Calculated properties

Formula & Space group & Case & observed & Functional & Remark & Heat of formation [eV/atom] \\
\hline
Pt6SiGe2 & P-6, hexagonal & - & - & PET-OMAD-S (machine-learned potential) & - & -0.47 \\
Fe2SeTe & P-6m2 & - & - & PET-OMat-S (machine-learned potential) & - & 0.05 \\
Ni3Ti3O8 & R-3m, rhombohedral & - & - & GGA-PBE & doubtful: it includes the strain energy of another functional's geometry & -2.01 \\
Sn3Ge9Si4 & P3m1, trigonal & - & - & PBE+D3(BJ) & - & 0.10 \\
InAgKCsCl6 & F-43m, cubic & - & - & GGA-PBEsol & - & -1.41 \\
YSc4N5 & I4/m & - & - & LDA & doubtful: it includes the strain energy of another functional's geometry & -2.30 \\
indium monotelluride & R3m, rhombohedral & - & InTe (I4/mcm): formation enthalpy = -17.2 kcal/mol, or -0.373 eV/atom (298 K) & PBE+D3(BJ) & - & -0.27 \\
wurtzite zinc telluride & P6_3mc, hexagonal & - & ZnTe (cubic, F-43m): formation enthalpy = -120 kJ/mol, or -0.622 eV/atom & PET-OMAD-S+D3(BJ) (machine-learned potential) & - & -0.31 \\
YbMg2SbBi & P3m1, trigonal & - & - & SevenNet-0 (machine-learned potential) & - & -0.62 \\
BiSnSbTe4 & R3m, rhombohedral & free-standing 2D crystal, 1 layer & - & revTPSS & doubtful: it includes the strain energy of another functional's geometry & -0.22 \\
Bi3Sb3Se2STe6 & Cm, monoclinic & - & - & MACE-MPA-0+D3(BJ) (machine-learned potential) & - & -0.27 \\
Li2Ca & I4/mmm, tetragonal & - & Li2Ca (P63/mmc): formation enthalpy = -8.701 kJ/mol (solution calorimetry in liquid Sn) & GGA-PBE & doubtful: it includes the strain energy of another functional's geometry & 0.01 \\